Calculated properties

crystal, symmetry, system, theory, calculated band gap [eV], experiment
Bi3SbS6, "Cmc21, orthorhombic", -, HSE06, 1.87, -
Zr6GeBi2, "P-62m, hexagonal", "(10-10)-oriented surface, 6.6 Å film", HSE06, 0.00, -
ZrAgAl, Cmcm, "(010) surface, 8.0 Å film", HSE06, 0.00, -
CuAg3Cd2Si2Te8, C2, -, HSEsol, 1.03, -
Ag9Cu, "Pmmm, orthorhombic", "(110)-oriented surface, 4.6 Å film", HSE12s, 0.00, -
Nb2Mo8CuPtAl4, "Cm, monoclinic", -, HSE12+SOC, 0.00, -
ordered Sc0.6Ga0.4N, -, "(001)-oriented film, about 8 Å thick ({110} on the underlying cubic axes), with As for the outermost N", HSE06, 0.00, -
NaCaP, "F-43m, cubic", -, sX-LDA, 2.16, -
indium(II) bromide, "Pnna, orthorhombic", "(001)-oriented surface, 10.3 Å film", HSE06, 3.73, -
ordered Cs1.5Rb1.5Bi, -, "(11-20)-oriented film, about 10 Å thick", vdW-DF3-opt2, 0.00, -
YGaGe, "P3m1, trigonal", "(11-20)-oriented surface, 8.2 Å film", HISS, 0.00, -
Pd5Cu4, "I4/mmm, tetragonal", "(110)-oriented surface, 17.0 Å film", PBEsol, 0.00, -
NbPo2H, "R3m, rhombohedral", -, HSE06+D3, 1.01, -
Zn2Ta3NbN8, "R-3m, rhombohedral", -, HSE06, 0.64, -
MgAuInTe3, P1, -, evGW0@r2SCAN, 0.54, -
MgPt2Si2, "C2/m, monoclinic", "(100)-oriented surface, 9.9 Å film", HSE06, 0.00, -
InSnSe3, P-31m, -, PBEsol+D3(BJ), 0.16, -
Pt6Cu5Sb, -, "(001)-oriented film, about 12 Å thick (on the ordered crystal's own axes), with Au for the outermost Cu", HSE12, 0.00, -
NiCuAl2, "R3m, rhombohedral", "(11-20)-oriented surface, 6.8 Å film", PBEsol, 0.00, -
ScZrNi2, "Fm-3m, cubic", -, OFR2, 0.00, -
Li9BiSb2, "Immm, orthorhombic", "(001)-oriented surface, 6.9 Å film", r2SCAN, 0.79, -
Ti4Fe2As3, -, "(010)-oriented film, about 11 Å thick ({10-10} on the underlying hexagonal axes)", r2SCAN, 0.00, -
In2ScPd3, P4/mmm, -, r2SCAN, 0.00, -
ordered HgS0.75Se0.25, "Pm, monoclinic", -, HSE06, 0.27, -
TiCoPtGa, -, "(100)-oriented film, about 10 Å thick", HSE06, 0.00, -
Pb5S3SeTe, "Imm2, orthorhombic", "(100)-oriented surface, 6.4 Å film", PBEsol, 0.00, -
BaCaSn, -, "(001)-oriented film, about 10 Å thick, with Sr for the outermost Ba", r2SCAN, 0.51, -
SrTiO3, P21/m, "(010) surface, 7.7 Å film", HSE12s, 5.34, "bulk SrTiO3 (Pm-3m): band gap 3.2 eV (powder, photoelectrochemical photocurrent spectrum)"
Ti2Mo2CN, "Imm2, orthorhombic", "(010)-oriented surface, 4.2 Å film", r2SCAN, 0.00, -
ScZr4Ru5, "P4/mmm, tetragonal", "(110)-oriented surface, 4.6 Å film", HSE06, 0.00, -
IrAl3, P63/mmc, "(0001) surface, 3.9 Å film", HSE06, 0.00, -
Cs2Pb2I3Br3, Pmc21, -, HSE12s, 3.37, "Cs2Pb2I3Br3 (alloy, Pnma): band gap 2.17 eV (film, 295 K, optical absorption)"